Computed values

Task: estimate the DFT-HSE06 result for fluorite-type SrCl2 [Fm-3m].
Answer: bulk modulus 36 GPa
When SrCl2 (Fm-3m) is measured, the bulk modulus is 36.81 GPa (fluorite, 298 K, adiabatic, from single-crystal constants, Brillouin scattering elastic constants).

Task: estimate the optB86b-vdW, Reuss's bound, as under hydrostatic pressure result for stibnite Sb2S3 [Pnma].
Answer: bulk modulus 28 GPa
Experiment gives it a bulk modulus of 27.2 GPa (300 K, synchrotron powder XRD).

Task: estimate the DFT (LDA) result for monazite neodymium orthophosphate.
Answer: bulk modulus 137 GPa
When NdPO4 (P21/c) is measured, the bulk modulus is 127 GPa (polycrystal).

Q: What does DFT-r2SCAN give for B20 cobalt monosilicide [P2_13]?
A: The bulk modulus is 247 GPa.
As measured, it has a bulk modulus of 207 GPa.

Task: estimate the HSE06+D3 result for Ca3Al2Si3O12 garnet.
Answer: bulk modulus 177 GPa
In experiments on Ca3Al2Si3O12 (Ia-3d), the bulk modulus is 166.6 GPa (grossular garnet, 300 K, isothermal, from adiabatic modulus).

Task: estimate the BLYP result for Co3O4 [Fd-3m].
Answer: bulk modulus 189 GPa
In the lab, Co3O4 (Fd-3m) shows a bulk modulus of 190.5 GPa (polycrystal, 295 K, resonant ultrasound spectroscopy).

Q: What does PET-OMAD, Reuss's bound at 300 K, on a structure that the potential relaxed and DFT didn't give for scheelite hafnium germanate?
A: The bulk modulus is 218 GPa.
Experimentally, it has a bulk modulus of 242 GPa (high-pressure angle-dispersive powder X-ray diffraction).

Q: What does BEEF-vdW give for rock-salt ZrN [Fm-3m]?
A: The bulk modulus is 245 GPa.
In the lab, ZrN (Fm-3m) shows a bulk modulus of 216 GPa (single crystal, from measured single-crystal elastic constants).